Mg₅ZnO₆ (space group C2/m) by HSE06@PBE => calculated band gap 5.50 eV
trigonal BaSi₂ (space group P3̄m1) by PBE+D3 => calculated band gap 0.00 eV; vs measured: BaSi2 (Pnma): band gap = 1.24 eV (diffuse reflectance)
ZrMoSe₄, nanosheet by PBEsol => calculated band gap 0.00 eV
rutile (TiO₂) by LDA => calculated band gap 1.78 eV; vs measured: band gap = 3.05 eV (rutile, crystalline)
AgAuCuSn (space group P3m1), -2% equibiaxial strain in (0001) by r2SCAN => calculated band gap 0.00 eV
Ag2In (space group P63/mmc) by PW91 => calculated band gap 0.00 eV
Sr₂BiNbO₆ (space group P4/mmm), at a pressure of 20 GPa by AM05 => calculated band gap 0.00 eV
GeSi₅N₈ (space group Pm) by HSE06@PBE => calculated band gap 5.63 eV